1. C6H12N2PdS4 (#2), (100) plane strained biaxially by -2%: rVV10 directionally averaged hole effective mass (harmonic mean) 2.379 m0, E_strained − E_unstrained 0.447 meV/atom, half-trace of the in-plane stress tensor (compression negative) -0.283 GPa
2. SnCoSc2 (#123): PBEsol (remark: without LO-TO splitting) maximum zone-center phonon frequency (no LO-TO splitting) 258 1/cm
3. Fe8V3Mg (#160): r2SCAN (remark: doubtful) magnetic moment per atom 1.25 μ_B/atom
4. MgCd2S3 (#9): PBEsol average distance from the Mg site to its 4 nearest neighbors 2.444 angstrom
5. CaCoAgSi2 (I-4m2), on the lattice of CaCoCuSi2: HSE06 calculated band-gap energy 0.00 eV
6. Hf6P2As (#189): HSE06 volume per atom 18.3 Å³/atom
7. Sc4WMn5 (P4/mmm): r2SCAN (remark: doubtful; without LO-TO splitting) maximum zone-center phonon frequency (no LO-TO splitting) 242 1/cm
8. Mo3NbSe6Te2 (#156), (0001) plane strained biaxially by -1.6%: r2SCAN+D3(BJ) lattice strain perpendicular to the (0001) planes 0.728 %
9. U2N2S (#164): PBEsol (remark: doubtful) magnetic moment per atom 0.46 μ_B/atom
10. Ga6Rh5Mn (#71): HSE03 density of states N(E) averaged over approximately EF ± 0.4 eV 0.208 states/eV per atom
11. VMgN2 (#194), constrained to the MgMoN2 lattice: HSE06 highest spin magnetic moment among all atomic sites 1.102 μB
12. Co6Hf2B (#225): TPSS (remark: doubtful: it includes the strain energy of another functional's geometry) ΔHf -0.44 eV per atom
13. PbBa2SrTe4 (#10): r2SCAN (remark: doubtful) electron band mass 0.41 m0
14. Cd2HgS3 (P3m1): r2SCAN polycrystalline shear modulus in the Voigt-Reuss-Hill approximation 16.19 GPa, VRH Young's modulus 44.56 GPa, C11 87.73 GPa, C12 49.15 GPa, C13 43.22 GPa
15. FePt (R-3m): SevenNet-l3i5 (machine-learned potential) ΔHf -0.13 eV per atom [observed: FePt (P4/mmm): formation enthalpy -45.9 kJ/mol (give or take 0.02)]
16. In3CuLu4 (#123): r2SCAN ΔHf -0.46 eV per atom
17. Cd3HgS4 (Amm2), -0.75% biaxial strain in the (010) plane: HSE06 optical absorption threshold at 10 per micron 3.288 eV, 589 nm reflectivity 19.02 %, optical constant n at 589 nm 2.532, extinction coefficient k at 589 nm 0.180, optical constant n at 193 nm 2.366, extinction coefficient k at 193 nm 1.119
18. Al4FeTi3 (#123): TASK density of states N(E) averaged over approximately EF ± 0.2 eV 0.738 states/eV per atom
19. Ru2Ni (Cmcm): HSE06 volume per atom 12.4 Å³/atom
20. SnHf3 (#221): PBEsol optical constant n at 589 nm 2.597, extinction coefficient k at 193 nm 2.742
21. Zr2Hf2CN3 (#156), (0001) plane strained biaxially by +1.5%: r2SCAN density of states N(E) averaged over approximately EF ± 0.2 eV 0.243 states/eV per atom, E_strained − E_unstrained 9.700 meV/atom, half-trace of the in-plane stress tensor (compression negative) 8.834 GPa
22. AsNO (#9): HSE06 average distance from the As site to its 4 nearest neighbors 1.740 angstrom
23. MnAl12 (Im-3), -0.75% biaxial strain in the (001) plane: MACE-MPA-0 (machine-learned potential) E_strained − E_unstrained 0.759 meV/atom, half-trace of the in-plane stress tensor (compression negative) -1.052 GPa
24. Zn4MgS4Te (#44): PET-OMat-S (machine-learned potential) ΔHf -0.81 eV per atom
25. K2Se5 (#12), 4 GPa: WC calculated band-gap energy 0.45 eV
26. Na3N (#221): r2SCAN density of states N(E) averaged over approximately EF ± 0.2 eV 0.671 states/eV per atom, ⟨vF⟩ 1.233 10⁵ m/s
27. SnCuNi2 (#216): LDA (VWN) density of states N(E) averaged over approximately EF ± 0.2 eV 0.551 states/eV per atom, ⟨vF⟩ 6.211 10⁵ m/s
28. nevskite (BiSe): r2SCAN+D3(BJ) unit cell dimension a 4.214 angstrom, cell length c 23.39 angstrom, ρ 7.976 g/cm3, mean nearest-neighbour distance 2.923 angstrom, d_min(Se–first shell) 2.858 angstrom, longest center-to-vertex distance in the Se coordination polyhedron 3.096 angstrom [observed: a = 5.99 Å (298 K), density 8.31 g/cm³ (nevskite, from X-ray cell)]
29. Ga2Cu2YBa (#164), -1.2% uniaxial deformation along [1-100]: PBEsol volume per atom 21.9 Å³/atom
30. Ga4SiC4 (#186), (0001) plane strained biaxially by +0.75%: PBEsol electron band mass 0.27 m0
31. TaNiPd (Pmmn): PET-OMat-S (machine-learned potential) minimum optical phonon frequency ω_min at the Γ point (imaginary modes negative) 77.93 1/cm
32. Hg2Cd3MgTe6 (#5): HSE06 volume per atom 35.1 Å³/atom